Computed values

(100) ordered Ge₀.₅Si₀.₅O₂ surface in No. 31, thickness t = 8.3 Å / DFT (PBEsol) / ionization energy: 6.88 eV
ordered GaTe₀.₅Se₀.₂₅S₀.₂₅, sheet / r2SCAN meta-GGA (remark: doubtful) / ionization energy: 5.12 eV
HfZr₂S₆ in No. 12, sheet, 2-layer slab / rev-vdW-DF2 / ionization energy: 6.65 eV
(010) Pb₂SnS₂Se surface in No. 8, thickness t = 4.3 Å / r2SCAN meta-GGA / ionization energy: 4.84 eV
gallium monosulfide (GaS) in No. 187, sheet, number of layers: 1 / DFT-LDA / ionization energy: 6.26 eV; vs experiment: GaS (P63/mmc): ionisation energy 6.5 eV (ultraviolet photoemission in ultrahigh vacuum)
(100) o-hafnium dioxide surface in No. 29, thickness t = 10.4 Å / DFT (PBEsol) (remark: doubtful: a label or description may not fit the structure that was computed) / ionization energy: 7.20 eV
(100) SnGeSi₄ surface in No. 44, H-terminated 4.0 Å slab / DFT (PBE) / ionization energy: 4.79 eV
(100) t-lanthanum orthovanadate surface, thickness t = 3.8 Å / DFT (PBE) / ionization energy: 6.77 eV
(100) ordered Ga₀.₂Al₀.₈P₀.₆As₀.₄ surface in No. 44, thickness t = 4.0 Å / revPBE / ionization energy: 5.72 eV
GaAl₂As₃, (100) film, ~10 Å thick ({110} of the parent cubic lattice), outermost As replaced by Sb / DFT (PBE) / ionization energy: 4.64 eV
zirconium(IV) selenide (ZrSe₂) in No. 194, sheet, number of layers: 1 / DFT-LDA / ionization energy: 6.52 eV; vs experiment: ZrSe2 (P-3m1): ionisation energy 6.12 eV (single crystal, (001) face, photoemission)
(11-20) ordered Ga₀.₅Al₀.₅P surface in No. 156, thickness t = 5.8 Å / DFT (PBEsol) / ionization energy: 5.69 eV
(100) LiBGeO₄ surface in No. 82, thickness t = 11.3 Å / DFT (PBE) / ionization energy: 7.18 eV
(11-20) beta-copper monochloride surface, thickness t = 3.7 Å / PBE+D3(BJ) / ionization energy: 4.86 eV
(11-20) KTiS₂ surface in No. 166, thickness t = 3.7 Å / DFT (PBE) / ionization energy: 3.37 eV
2H-WTe2 in P63/mmc, sheet, 2 layers / PBE+SOC / ionization energy: 4.42 eV
MgZnO2 in Cm, (010) surface, 6.5 Å film / DFT (PBEsol) / ionization energy: 5.73 eV
Bi2Sb2SeTe5 in Pm, sheet, 2 layers / r2SCAN+D4 (remark: doubtful) / ionization energy: 4.88 eV
ZrOSe in P4/nmm, (100) surface, 9.1 Å film / DFT (PBE) / ionization energy: 5.20 eV
2H-stannic sulfide in No. 164, sheet, 2-layer slab / PBE+D3(BJ) / ionization energy: 6.72 eV; vs experiment: SnS2 (P-3m1): ionisation energy 6.54 eV
NiWO4 in P2/c, (001) surface, 7.4 Å film / DFT (PBE) / ionization energy: 6.59 eV
cadmium dichloride (CdCl₂) in No. 166, sheet, 4-layer slab / DFT-LDA / ionization energy: 8.10 eV
MgO in Fm-3m, (110) surface, 14.9 Å film / DFT (PBEsol) / ionization energy: 4.68 eV; vs experiment: MgO (Fm-3m): ionisation energy 9.1 eV (UPS)
(010) Sn₃GeSi₂ surface in No. 44, H-terminated 8.6 Å slab / DFT (PBE) / ionization energy: 4.25 eV